DFT results

| Compound | Symmetry | Case | experiment | Method | Remark | Highest-frequency Γ mode without LO–TO splitting [cm⁻¹] |
|---|---|---|---|---|---|---|
| trigonal Ga₂NP | P3m1 | - | - | PBEsol | without LO-TO splitting | 562 |
| 1T-MnLi₂O₂ | - | uniaxial strain ∥ [0001]: +1.5% | - | PBEsol | without LO-TO splitting | 567 |
| monoclinic GaZnFe₆ | P2/m | - | - | MACE-MPA-0 (machine-learned potential) | without LO-TO splitting | 259 |
| rhombohedral Cu₂NiPt | R-3m | - | - | MACE-MPA-0 (machine-learned potential) | without LO-TO splitting | 253 |
| rhombohedral BiBa₂SbO₆ | - | - | - | MACE-MPA-0 (machine-learned potential) | without LO-TO splitting | 665 |
| Hf5SiN8 | I-4 | - | - | PET-OMat-S (machine-learned potential) | without LO-TO splitting | 797 |
| NaAlSiO4 | P63 | - | - | SevenNet-l3i5 (machine-learned potential) | without LO-TO splitting | 1103 |
| hexagonal NbAlC₂ | P6₃mc | lattice fixed to that of GaNbC₂ | - | PET-OMAD-S (machine-learned potential) | without LO-TO splitting | 779 |
| zinc-blende CdTe | F-43m | - | highest zone-centre phonon = 141 cm⁻¹ (Raman scattering) | PBE | without LO-TO splitting | 131 |
| In2SeS | R3m | +1.5% uniaxial strain along [0001], other dimensions held | - | PET-OMat-S+D3(BJ) (machine-learned potential) | without LO-TO splitting | 262 |
| ZrS2 | - | sheet, +1% biaxial strain in its plane | - | PBE | without LO-TO splitting | 326 |
| zinc-blende ZnTe | - | - | highest zone-centre phonon = 177 cm⁻¹ (zinc blende, single crystal, 300 K, off-resonance Raman) | PET-MAD-S 1.6 (machine-learned potential) | without LO-TO splitting | 180 |
| trigonal Cu₅Pt | P-3m1 | - | - | MACE-MPA-0 (machine-learned potential) | without LO-TO splitting | 239 |
| rock-salt zirconium nitride | - | - | - | optB88-vdW | without LO-TO splitting | 477 |
| rhombohedral YGaN₂ | R3m | - | - | PBE | without LO-TO splitting | 621 |
| CsN2 | I4/mmm | - | - | r2SCAN | without LO-TO splitting | 2016 |